Relaxed structures from a DFT study of interstitial Ag in As2Se3 (P21/c)

They can include metastable forms and reference structures, such as a clean host or a free molecule. Learned potentials proposed many of the starting structures, and made any amorphous part.

A periodic cell (AgAs24Se36, charge +1), relaxed in r2SCAN+rVV10:
61
Lattice="0 9.9959 0 0.1042 0 12.0943 12.9675 0 0.0064" pbc="T T T"
Ag 2.162 9.983 0.03
As 3.852 6.62 0.238
As 8.12 6.716 0.192
As 12.438 6.764 0.202
Se 4.517 8.727 1.184
Se 8.737 8.791 1.21
Se 0.102 8.817 1.321
Se 6.224 2.003 1.463
Se 10.591 2.046 1.471
Se 1.925 2.279 1.474
Se 6.622 5.885 1.938
Se 10.943 5.95 1.938
Se 2.282 5.91 1.957
As 6.06 8.006 2.942
As 10.283 8.063 2.92
As 1.741 8.028 2.973
As 4.839 3.044 3.194
As 9.16 3.043 3.181
As 0.418 3.131 3.243
Se 4.209 0.921 4.155
Se 8.589 0.912 4.172
Se 12.899 0.953 4.165
Se 4.618 7.019 4.639
Se 8.911 7.027 4.64
Se 0.305 7.063 4.667
Se 2.042 3.84 4.88
Se 6.406 3.784 4.878
Se 10.703 3.819 4.879
As 7.078 1.726 5.897
As 2.699 1.759 5.869
As 11.378 1.753 5.897
As 6.028 8.236 6.249
As 10.31 8.256 6.249
As 1.732 8.257 6.281
Se 2.4 6.17 7.249
Se 6.678 6.158 7.257
Se 11.004 6.197 7.255
Se 4.13 2.956 7.477
Se 8.482 2.952 7.503
Se 12.776 2.983 7.503
Se 0.214 9.076 7.994
Se 4.52 9.055 7.986
Se 8.799 9.053 7.979
As 4.023 6.873 8.889
As 12.557 6.944 8.948
As 8.235 6.912 8.952
As 7.109 1.925 9.226
As 2.69 1.989 9.167
As 11.343 1.981 9.199
Se 6.472 4.04 10.218
Se 2.138 4.103 10.184
Se 10.767 4.094 10.209
Se 2.511 7.723 10.66
Se 6.813 7.909 10.67
Se 11.161 7.973 10.678
Se 4.317 1.186 10.82
Se 8.657 1.171 10.925
Se 12.895 1.264 10.949
As 4.96 3.232 11.945
As 0.572 3.373 11.899
As 9.278 3.24 11.952

A periodic cell (AgAs24Se36, charge +3), relaxed in r2SCAN+rVV10:
61
Lattice="0 9.9959 0 0.1042 0 12.0943 12.9675 0 0.0064" pbc="T T T"
Ag 2.169 9.978 0.019
As 8.125 6.746 0.204
As 12.495 6.821 0.157
As 3.943 6.615 0.256
Se 4.578 8.724 1.216
Se 8.679 8.826 1.244
Se 1.902 2.177 1.378
Se 0.226 8.845 1.381
Se 6.197 1.963 1.473
Se 10.576 2.059 1.458
Se 2.353 5.823 1.925
Se 6.617 5.862 1.92
Se 11.004 6.026 1.888
As 10.274 8.112 2.908
As 1.898 7.917 2.997
As 6.106 7.976 2.966
As 4.778 2.969 3.206
As 9.208 3.075 3.19
As 0.294 2.964 3.289
Se 12.854 0.79 4.225
Se 4.157 0.852 4.182
Se 8.647 0.961 4.202
Se 4.61 6.985 4.633
Se 8.973 7.018 4.648
Se 0.364 7.045 4.658
Se 1.949 3.77 4.846
Se 10.924 3.811 4.786
Se 6.32 3.756 4.889
As 2.636 1.703 5.872
As 7.068 1.72 5.896
As 11.381 1.741 5.944
As 6.016 8.254 6.202
As 1.795 8.265 6.258
As 10.326 8.286 6.253
Se 2.477 6.201 7.293
Se 11.062 6.245 7.255
Se 6.503 6.189 7.352
Se 4.064 2.926 7.469
Se 8.423 2.993 7.497
Se 12.794 2.998 7.517
Se 0.277 9.124 7.947
Se 8.753 9.057 7.947
Se 4.529 9.182 7.921
As 4.134 7.006 8.85
As 12.613 7.013 8.936
As 8.195 6.942 8.96
As 2.54 2.05 9.136
As 7.115 1.901 9.234
As 11.295 2.017 9.187
Se 2.081 4.142 10.211
Se 10.792 4.135 10.225
Se 6.375 3.983 10.252
Se 6.813 7.952 10.688
Se 11.205 8.034 10.671
Se 4.21 1.124 10.758
Se 2.534 7.782 10.753
Se 8.709 1.198 10.904
Se 12.818 1.248 10.935
As 9.275 3.275 11.942
As 0.495 3.357 11.887
As 4.895 3.157 11.981

A periodic cell (AgAs24Se36, charge -1), relaxed in r2SCAN+rVV10 with forces of up to 0.17 eV/Å left:
61
Lattice="0 9.9959 0 0.1042 0 12.0943 12.9675 0 0.0064" pbc="T T T"
As 3.689 6.848 0.081
As 7.954 6.878 0.075
As 12.34 6.895 0.068
Se 4.325 8.882 1.183
Se 8.598 8.897 1.203
Se 12.949 8.875 1.252
Se 2.264 2.064 1.352
Se 10.629 1.94 1.481
Se 6.328 2.063 1.455
Se 10.599 6.022 1.632
Se 2.18 5.924 1.799
Se 6.475 5.951 1.791
Ag 12.53 4.824 2.814
As 5.879 8.046 2.833
As 1.551 8.012 2.873
As 10.163 8.076 2.861
As 0.817 2.703 3.17
As 4.924 3.072 3.194
As 9.306 2.928 3.263
Se 8.615 0.843 4.242
Se 4.377 0.925 4.181
Se 4.489 7.003 4.547
Se 0.155 6.942 4.553
Se 8.85 6.977 4.592
Se 0.32 0.51 4.8
Se 2.184 3.758 4.798
Se 6.534 3.83 4.839
Se 10.935 3.595 4.912
As 7.117 1.781 5.934
As 2.907 1.734 5.956
As 11.572 1.533 6.09
As 5.838 8.295 6.144
As 1.565 8.243 6.183
As 10.321 8.175 6.171
Se 6.528 6.258 7.215
Se 2.108 6.076 7.317
Se 10.895 6.115 7.259
Se 8.567 2.996 7.498
Se 4.364 3.092 7.46
Se 12.878 2.98 7.595
Se 4.216 9.081 7.757
Se 8.79 9.09 7.844
Se 13.016 9.009 7.896
As 3.701 6.894 8.876
As 12.5 6.866 8.915
As 8.098 7.026 8.872
As 7.137 2.028 9.222
As 2.922 2.152 9.161
As 11.522 2.045 9.374
Se 2.361 4.272 10.158
Se 6.638 4.147 10.255
Se 10.869 4.152 10.362
Se 2.369 8.031 10.597
Se 6.682 8.099 10.552
Se 11.091 8.075 10.563
Se 4.457 1.266 10.825
Se 8.691 1.185 10.886
Se 0.18 1.325 10.981
As 5.054 3.299 11.93
As 9.323 3.197 12.003
As 0.932 3.367 12.03

A periodic cell (AgAs24Se36, charge +2, net moment 1 μB), relaxed in r2SCAN+rVV10:
61
Lattice="0 9.9959 0 0.1042 0 12.0943 12.9675 0 0.0064" pbc="T T T"
Ag 2.163 9.985 0.021
As 3.911 6.622 0.245
As 8.13 6.738 0.194
As 12.479 6.797 0.177
Se 4.558 8.73 1.197
Se 8.721 8.814 1.223
Se 1.905 2.227 1.431
Se 0.175 8.831 1.359
Se 6.205 1.987 1.475
Se 10.573 2.059 1.468
Se 2.333 5.864 1.937
Se 6.639 5.872 1.928
Se 10.986 5.987 1.907
As 6.092 7.989 2.948
As 10.288 8.084 2.911
As 1.833 7.964 2.991
As 4.798 3.008 3.203
As 9.183 3.069 3.194
As 0.34 3.031 3.263
Se 4.168 0.885 4.164
Se 8.617 0.944 4.189
Se 12.863 0.858 4.197
Se 4.622 6.998 4.629
Se 8.951 7.025 4.643
Se 0.349 7.046 4.667
Se 10.817 3.821 4.843
Se 1.968 3.8 4.868
Se 6.349 3.771 4.887
As 2.649 1.722 5.865
As 7.068 1.724 5.895
As 11.373 1.748 5.926
As 6.023 8.247 6.22
As 10.33 8.273 6.25
As 1.785 8.255 6.268
Se 2.46 6.177 7.269
Se 6.596 6.176 7.299
Se 11.041 6.223 7.257
Se 4.079 2.933 7.47
Se 8.444 2.977 7.501
Se 12.781 2.99 7.517
Se 4.528 9.127 7.949
Se 0.269 9.098 7.969
Se 8.783 9.057 7.957
As 4.089 6.951 8.873
As 12.596 6.98 8.939
As 8.22 6.932 8.954
As 2.598 2.013 9.148
As 7.105 1.914 9.229
As 11.308 2.003 9.198
Se 6.4 4.005 10.237
Se 2.102 4.115 10.201
Se 10.767 4.122 10.216
Se 2.527 7.748 10.707
Se 6.82 7.94 10.675
Se 11.195 8.005 10.67
Se 4.257 1.149 10.782
Se 8.671 1.19 10.92
Se 12.837 1.252 10.949
As 9.268 3.265 11.948
As 0.525 3.359 11.895
As 4.912 3.187 11.968

A periodic cell (AgAs24Se36, charge +1), relaxed in r2SCAN+rVV10 with forces of up to 0.13 eV/Å left:
61
Lattice="0 9.9959 0 0.1042 0 12.0943 12.9675 0 0.0064" pbc="T T T"
Ag 2.217 0.009 0.246
As 3.821 6.615 0.191
As 8.115 6.687 0.166
As 12.434 6.753 0.162
Se 4.542 8.701 1.151
Se 8.723 8.758 1.196
Se 0.082 8.799 1.302
Se 6.222 1.974 1.46
Se 10.59 2.012 1.468
Se 1.927 2.333 1.48
Se 6.611 5.844 1.903
Se 2.26 5.893 1.914
Se 10.942 5.918 1.897
As 1.724 7.999 2.948
As 6.055 7.957 2.924
As 10.275 8.021 2.896
As 4.848 3.019 3.199
As 9.156 3.003 3.181
As 0.398 3.115 3.26
Se 4.211 0.899 4.159
Se 8.588 0.87 4.167
Se 12.899 0.924 4.16
Se 0.301 7.022 4.644
Se 4.606 6.979 4.617
Se 8.914 6.979 4.619
Se 2.032 3.82 4.89
Se 6.421 3.759 4.875
Se 10.697 3.788 4.879
As 2.699 1.739 5.873
As 7.082 1.698 5.893
As 11.37 1.717 5.893
As 1.729 8.233 6.247
As 6.024 8.202 6.218
As 10.313 8.218 6.219
Se 6.669 6.129 7.241
Se 2.392 6.158 7.237
Se 11.019 6.168 7.238
Se 4.125 2.94 7.484
Se 8.486 2.916 7.505
Se 12.769 2.949 7.498
Se 4.523 9.044 7.945
Se 8.81 9.027 7.949
Se 0.208 9.063 7.954
As 4.001 6.883 8.881
As 8.233 6.891 8.925
As 12.562 6.937 8.929
As 7.107 1.889 9.222
As 11.352 1.936 9.204
As 2.672 1.982 9.174
Se 6.476 4.006 10.212
Se 2.121 4.105 10.178
Se 10.764 4.054 10.2
Se 2.514 7.784 10.64
Se 6.815 7.889 10.644
Se 11.151 7.964 10.645
Se 4.296 1.18 10.827
Se 8.652 1.14 10.924
Se 12.924 1.239 10.939
As 4.967 3.22 11.945
As 9.279 3.208 11.95
As 0.546 3.364 11.881

A periodic cell (AgAs24Se36, charge +1), relaxed in r2SCAN+rVV10:
61
Lattice="0 9.9959 0 0.1042 0 12.0943 12.9675 0 0.0064" pbc="T T T"
As 3.783 6.75 0.079
As 8.166 6.72 0.1
As 12.355 6.686 0.083
Se 4.706 8.774 1.044
Se 12.927 8.75 1.132
Se 8.789 8.777 1.154
Se 10.615 1.98 1.475
Se 6.268 2.085 1.487
Se 1.954 2.301 1.479
Se 6.656 5.872 1.836
Se 10.87 5.86 1.84
Se 2.3 5.97 1.825
Ag 2.968 0.102 2.451
As 1.499 8.007 2.8
As 6.157 7.985 2.865
As 10.322 7.986 2.855
As 9.186 3.006 3.179
As 0.442 3.119 3.221
As 4.963 3.158 3.252
Se 8.604 0.898 4.213
Se 12.921 0.951 4.171
Se 4.427 1.054 4.375
Se 4.64 7.076 4.534
Se 0.24 7.02 4.611
Se 8.919 6.987 4.588
Se 10.718 3.807 4.873
Se 2.039 3.904 4.868
Se 6.569 3.879 4.889
As 11.382 1.745 5.9
As 7.169 1.816 5.962
As 2.707 1.883 5.951
As 10.343 8.235 6.159
As 1.698 8.274 6.17
As 6.039 8.274 6.171
Se 2.39 6.228 7.203
Se 6.645 6.215 7.22
Se 11.066 6.179 7.168
Se 12.788 2.954 7.512
Se 4.116 3.07 7.542
Se 8.578 3.026 7.565
Se 0.196 9.1 7.895
Se 4.509 9.141 7.868
Se 8.866 9.064 7.897
As 8.26 6.935 8.865
As 3.941 7.027 8.882
As 12.583 6.962 8.872
As 11.398 1.904 9.227
As 7.115 2.006 9.241
As 2.737 2.013 9.257
Se 10.845 4.035 10.229
Se 2.075 4.125 10.218
Se 6.553 4.128 10.249
Se 11.106 7.934 10.559
Se 2.511 8.022 10.61
Se 6.878 7.953 10.589
Se 8.634 1.174 10.928
Se 12.99 1.155 10.906
Se 4.326 1.276 10.926
As 0.506 3.278 11.868
As 9.326 3.212 11.969
As 5.004 3.327 11.953

A periodic cell (AgAs24Se36, charge -1), relaxed in r2SCAN+rVV10 with forces of up to 0.24 eV/Å left:
61
Lattice="0 9.9959 0 0.1042 0 12.0943 12.9675 0 0.0064" pbc="T T T"
As 7.982 6.888 0.045
As 12.345 6.9 0.04
As 3.728 6.846 0.054
Se 4.346 8.872 1.174
Se 8.617 8.895 1.205
Se 12.968 8.856 1.249
Se 2.289 2.004 1.349
Se 6.351 2.047 1.441
Se 10.643 1.907 1.473
Se 10.6 6.019 1.601
Se 2.217 5.901 1.764
Se 6.498 5.952 1.756
Ag 12.579 4.712 2.543
As 5.899 8.031 2.824
As 1.565 7.961 2.865
As 10.19 8.054 2.859
As 0.835 2.648 3.158
As 4.956 3.057 3.176
As 9.337 2.929 3.254
Se 8.651 0.842 4.238
Se 4.409 0.916 4.171
Se 0.195 6.841 4.535
Se 4.513 6.981 4.532
Se 8.866 6.955 4.578
Se 0.301 0.457 4.788
Se 2.191 3.734 4.782
Se 6.565 3.816 4.819
Se 10.99 3.586 4.88
As 2.918 1.721 5.932
As 7.144 1.774 5.927
As 11.573 1.522 6.061
As 1.557 8.196 6.143
As 5.857 8.26 6.14
As 10.339 8.134 6.167
Se 6.554 6.219 7.203
Se 2.116 6.052 7.304
Se 10.897 6.073 7.259
Se 4.374 3.071 7.426
Se 8.6 2.986 7.489
Se 12.895 2.94 7.578
Se 4.25 9.066 7.755
Se 8.804 9.091 7.817
Se 13.011 8.968 7.858
As 3.726 6.875 8.845
As 12.508 6.841 8.899
As 8.114 7.023 8.852
As 2.937 2.138 9.141
As 7.164 2.015 9.205
As 11.547 2.013 9.36
Se 2.387 4.253 10.136
Se 6.657 4.13 10.241
Se 10.9 4.114 10.369
Se 6.701 8.11 10.528
Se 11.106 8.08 10.532
Se 2.398 8.012 10.571
Se 4.479 1.254 10.803
Se 8.708 1.168 10.875
Se 0.205 1.29 10.971
As 5.076 3.28 11.914
As 9.344 3.176 12.004
As 0.961 3.317 12.033

A periodic cell (AgAs24Se36, charge -1), relaxed in r2SCAN+rVV10 with forces of up to 0.20 eV/Å left:
61
Lattice="0 9.9959 0 0.1042 0 12.0943 12.9675 0 0.0064" pbc="T T T"
As 5.206 3.221 0.039
As 7.993 6.796 0.106
As 3.67 6.897 0.068
As 12.258 6.865 0.073
Se 8.615 8.839 1.198
Se 12.892 8.88 1.222
Se 4.288 8.857 1.266
Se 1.882 1.878 1.49
Se 6.581 1.883 1.476
Se 10.632 2.007 1.457
Se 1.927 6.03 1.617
Se 6.467 5.874 1.798
Se 10.785 5.932 1.797
Ag 3.538 4.076 2.102
As 5.837 7.928 2.895
As 10.178 8.02 2.85
As 1.506 8.065 2.879
As 9.256 3.048 3.192
As 5.24 2.672 3.296
As 0.531 2.9 3.265
Se 8.732 0.919 4.233
Se 12.891 0.814 4.28
Se 4.465 6.832 4.565
Se 0.169 6.973 4.593
Se 8.795 6.991 4.562
Se 4.556 0.579 4.7
Se 10.863 3.835 4.833
Se 2.208 3.637 4.856
Se 6.62 3.821 4.861
As 2.852 1.615 6.04
As 7.292 1.775 6.003
As 11.389 1.786 5.965
As 5.862 8.187 6.14
As 1.632 8.155 6.18
As 10.115 8.308 6.175
Se 10.818 6.251 7.227
Se 2.215 6.104 7.266
Se 6.383 6.085 7.325
Se 12.856 2.993 7.521
Se 8.732 3.125 7.469
Se 4.183 2.99 7.57
Se 8.505 9.121 7.738
Se 0.098 9.094 7.843
Se 4.359 9.02 7.854
As 7.999 6.823 8.892
As 3.82 6.905 8.904
As 12.378 7.02 8.884
As 11.426 1.993 9.225
As 7.217 2.295 9.179
As 2.869 2.012 9.369
Se 6.758 4.429 10.164
Se 10.942 4.111 10.276
Se 2.227 4.105 10.39
Se 6.69 7.988 10.614
Se 2.417 8.086 10.561
Se 10.962 8.093 10.567
Se 8.706 1.284 10.828
Se 12.998 1.152 10.873
Se 4.49 1.261 10.972
As 0.616 3.175 11.976
As 9.363 3.276 11.956

A periodic cell (AgAs24Se36, charge +3), relaxed in r2SCAN+rVV10 with forces of up to 0.11 eV/Å left:
61
Lattice="0 9.9959 0 0.1042 0 12.0943 12.9675 0 0.0064" pbc="T T T"
As 5.091 3.479 0.034
As 3.768 6.889 0.004
As 8.085 6.762 0.104
As 12.319 6.845 0.053
Se 2.303 1.836 0.903
Se 4.424 8.809 1.229
Se 8.716 8.759 1.238
Se 12.939 8.838 1.236
Se 10.551 1.919 1.496
Se 6.453 2.012 1.484
Se 2.001 6.018 1.5
Se 6.561 5.846 1.797
Se 10.872 5.83 1.773
Ag 3.047 3.968 2.527
As 1.59 7.994 2.832
As 5.973 7.924 2.868
As 10.269 7.886 2.879
As 9.212 2.932 3.222
As 5.153 2.887 3.331
As 0.071 2.882 3.455
Se 12.828 0.641 4.317
Se 4.369 0.823 4.282
Se 8.675 0.842 4.275
Se 0.25 6.897 4.541
Se 8.876 6.819 4.574
Se 4.559 6.898 4.561
Se 11.073 3.633 4.812
Se 1.862 3.69 4.923
Se 6.547 3.762 5.039
As 2.746 1.615 5.902
As 7.171 1.665 6.014
As 11.43 1.494 6.115
As 1.664 8.139 6.123
As 5.979 8.145 6.145
As 10.26 8.091 6.135
Se 2.311 6.144 7.24
Se 6.556 6.135 7.294
Se 10.941 6.102 7.256
Se 4.032 2.937 7.536
Se 12.824 2.837 7.604
Se 8.568 2.912 7.596
Se 8.763 9.022 7.83
Se 0.126 9.076 7.795
Se 4.46 9.108 7.813
As 3.885 7.03 8.861
As 8.165 6.954 8.909
As 12.478 7.009 8.891
As 2.451 2.122 9.173
As 7.17 1.898 9.309
As 11.306 1.876 9.331
Se 1.901 4.233 10.133
Se 6.554 4.052 10.245
Se 10.891 4.051 10.318
Se 2.495 8.137 10.546
Se 6.788 8.017 10.623
Se 11.029 8.075 10.554
Se 12.909 1.104 10.942
Se 8.707 1.159 10.992
Se 3.985 1.464 11.248
As 0.577 3.224 11.871
As 9.325 3.258 12.004

A periodic cell (AgAs24Se36, charge +1), relaxed in r2SCAN+rVV10:
61
Lattice="0 9.9959 0 0.1042 0 12.0943 12.9675 0 0.0064" pbc="T T T"
As 3.776 6.74 0.114
As 8.107 6.677 0.136
As 12.443 6.7 0.14
Se 4.498 8.792 1.126
Se 8.773 8.726 1.174
Se 0.073 8.764 1.174
Se 10.54 1.881 1.527
Se 2.033 1.966 1.538
Se 6.237 2.012 1.488
Se 10.906 5.838 1.837
Se 2.288 5.931 1.857
Se 6.583 5.873 1.86
As 6.009 8.008 2.837
As 1.694 8.064 2.824
As 10.341 7.95 2.852
As 9.143 2.94 3.232
As 0.558 2.982 3.207
As 4.861 3.072 3.208
Se 8.498 0.83 4.211
Se 4.291 0.946 4.211
Se 12.958 0.863 4.226
Se 4.537 7.039 4.531
Se 8.93 6.948 4.588
Se 0.322 7.044 4.557
Se 10.724 3.711 4.896
Se 2.072 3.821 4.89
Se 6.472 3.825 4.864
As 6.946 1.71 5.862
As 11.413 1.665 5.93
As 2.78 1.791 5.941
As 10.312 8.219 6.149
As 5.909 8.281 6.136
As 1.726 8.268 6.157
Se 11.256 6.197 7.108
Se 2.355 6.211 7.211
Se 6.49 6.218 7.191
Se 4.178 3.024 7.534
Se 8.492 2.708 7.554
Se 12.797 2.898 7.552
Se 8.833 9.019 7.887
Se 0.222 9.117 7.894
Se 4.448 9.138 7.894
Ag 9.522 4.918 8.55
As 3.888 7.01 8.905
As 8.024 6.977 8.855
As 12.699 6.999 8.929
As 2.765 1.987 9.242
As 11.503 1.813 9.315
As 6.988 1.861 9.286
Se 6.51 4.025 10.244
Se 2.175 4.09 10.273
Se 10.959 3.908 10.448
Se 11.161 7.897 10.588
Se 2.474 8.005 10.633
Se 6.762 7.947 10.669
Se 8.574 1.061 10.937
Se 4.293 1.186 10.939
Se 0.147 1.115 10.954
As 9.243 3.075 12.03
As 0.737 3.181 12.023
As 4.958 3.244 11.966

A periodic cell (AgAs24Se36, charge +1), relaxed in r2SCAN+rVV10 with forces of up to 0.13 eV/Å left:
61
Lattice="0 9.9959 0 0.1042 0 12.0943 12.9675 0 0.0064" pbc="T T T"
As 3.841 6.694 0.134
As 8.04 6.71 0.113
As 12.408 6.725 0.108
Se 0.392 8.741 1.058
Se 4.451 8.757 1.18
Se 8.605 8.774 1.169
Se 1.961 2.034 1.508
Se 6.298 1.994 1.496
Se 10.58 2.376 1.499
Se 2.326 5.845 1.865
Se 6.567 5.871 1.873
Se 10.925 5.986 1.869
Ag 11.608 0.168 2.332
As 10.158 8.04 2.842
As 1.821 7.957 2.897
As 5.987 7.988 2.886
As 4.854 3.005 3.198
As 0.622 3.093 3.262
As 9.082 3.159 3.269
Se 4.285 0.884 4.217
Se 8.609 0.971 4.172
Se 0.082 0.992 4.376
Se 4.593 6.975 4.617
Se 8.887 7.04 4.641
Se 0.295 7.051 4.562
Se 2.206 3.822 4.915
Se 6.373 3.803 4.902
Se 10.725 3.891 4.895
As 7.066 1.74 5.909
As 2.844 1.768 5.976
As 11.346 1.857 5.975
As 1.7 8.246 6.197
As 6.009 8.227 6.191
As 10.333 8.286 6.214
Se 2.303 6.182 7.238
Se 6.746 6.174 7.196
Se 11.007 6.232 7.235
Se 8.464 2.949 7.524
Se 4.245 2.985 7.58
Se 12.77 3.036 7.563
Se 4.521 9.041 7.927
Se 0.182 9.128 7.899
Se 8.824 9.113 7.936
As 3.925 6.902 8.879
As 8.252 6.97 8.903
As 12.568 7.014 8.912
As 7.069 1.898 9.238
As 2.799 1.963 9.268
As 11.376 2.013 9.288
Se 6.504 4.032 10.23
Se 10.721 4.137 10.229
Se 2.244 4.091 10.267
Se 2.551 7.913 10.613
Se 6.769 7.938 10.591
Se 11.15 8.018 10.644
Se 8.657 1.175 10.932
Se 4.335 1.151 10.951
Se 12.958 1.261 10.957
As 9.128 3.314 11.87
As 4.996 3.205 11.98
As 0.705 3.301 11.982

A periodic cell (AgAs24Se36, charge -1), relaxed in r2SCAN+rVV10:
61
Lattice="0 9.9959 0 0.1042 0 12.0943 12.9675 0 0.0064" pbc="T T T"
As 12.15 6.687 0.097
As 3.724 6.803 0.086
As 8.019 6.709 0.183
Se 12.893 8.717 1.151
Se 4.37 8.803 1.226
Se 8.623 8.736 1.292
Se 10.667 1.97 1.512
Se 1.966 1.91 1.561
Se 6.374 1.885 1.557
Se 2.177 5.869 1.729
Se 6.44 5.855 1.85
Se 10.723 5.761 1.96
As 1.54 7.959 2.766
As 5.93 7.97 2.887
As 10.168 7.876 2.964
As 4.949 2.968 3.227
As 0.553 3.124 3.197
As 9.325 3.085 3.24
Se 0.065 0.983 4.227
Se 4.274 0.892 4.262
Se 8.768 0.913 4.311
Se 0.181 7.017 4.528
Se 4.502 6.992 4.602
Se 8.739 6.923 4.675
Se 2.158 3.893 4.839
Se 10.925 3.888 4.804
Se 6.499 3.775 4.892
As 7.192 1.732 5.948
As 11.522 1.745 5.94
As 2.729 1.824 5.922
As 1.535 8.426 6.034
As 5.949 8.207 6.168
As 10.186 8.279 6.169
Se 2.125 6.365 7.227
Se 6.541 6.174 7.281
Se 10.9 6.259 7.306
Se 12.859 9.514 7.341
Se 4.191 3.014 7.513
Se 12.859 3.113 7.538
Se 8.568 2.993 7.55
Se 4.427 9.129 7.853
Se 8.687 9.075 7.926
As 8.144 6.935 8.929
As 3.764 7.041 8.86
As 12.261 7.318 8.942
As 2.881 1.907 9.238
As 11.496 2.019 9.235
As 7.169 1.956 9.257
Ag 0.505 5.21 9.491
Se 6.575 4.039 10.326
Se 10.873 4.09 10.321
Se 2.471 3.96 10.48
Se 2.432 8.075 10.616
Se 6.747 7.942 10.659
Se 0.102 1.122 10.847
Se 10.813 7.972 10.757
Se 4.468 1.089 10.887
Se 8.713 1.119 10.921
As 0.727 3.086 12.046
As 5.092 3.106 12.042
As 9.344 3.147 12.03

A periodic cell (AgAs24Se36, charge +1), relaxed in r2SCAN+rVV10 with forces of up to 0.11 eV/Å left:
61
Lattice="0 9.9959 0 0.1042 0 12.0943 12.9675 0 0.0064" pbc="T T T"
As 3.775 6.73 0.134
As 8.012 6.778 0.087
As 12.436 6.87 0.07
Se 8.605 8.849 1.14
Se 4.443 8.785 1.16
Se 0.098 8.884 1.174
Se 2.029 2.004 1.416
Se 6.32 1.971 1.451
Se 10.626 2.044 1.492
Se 10.727 6.025 1.659
Se 6.558 5.879 1.834
Se 2.221 5.964 1.866
As 1.734 8.137 2.801
As 10.191 8.114 2.793
As 5.972 7.986 2.857
As 0.76 2.973 3.22
As 4.919 2.985 3.175
As 9.107 2.958 3.164
Ag 12.27 5.046 3.526
Se 8.578 0.841 4.179
Se 4.339 0.861 4.181
Se 12.956 0.932 4.207
Se 4.555 6.959 4.568
Se 8.899 7.026 4.553
Se 0.25 7.301 4.556
Se 2.282 3.765 4.884
Se 6.469 3.776 4.858
Se 10.54 3.762 4.982
As 2.879 1.707 5.942
As 7.085 1.717 5.914
As 11.462 1.732 5.939
As 5.971 8.182 6.158
As 10.277 8.274 6.169
As 1.778 8.285 6.255
Se 6.65 6.145 7.211
Se 2.276 6.165 7.23
Se 10.975 6.238 7.209
Se 4.254 2.947 7.547
Se 8.487 2.926 7.529
Se 12.84 3.02 7.489
Se 4.457 9.012 7.893
Se 0.21 9.141 7.903
Se 8.755 9.085 7.887
As 3.878 6.894 8.905
As 8.181 6.964 8.89
As 12.549 7.015 8.871
As 2.795 1.954 9.239
As 11.451 2.02 9.244
As 7.124 1.904 9.264
Se 6.533 4.034 10.23
Se 2.228 4.095 10.217
Se 10.868 4.133 10.245
Se 2.497 7.961 10.616
Se 6.729 7.995 10.568
Se 11.139 8.065 10.573
Se 4.327 1.179 10.934
Se 8.752 1.188 10.903
Se 13.006 1.226 10.922
As 0.705 3.279 11.939
As 9.343 3.252 11.945
As 5.028 3.229 11.96
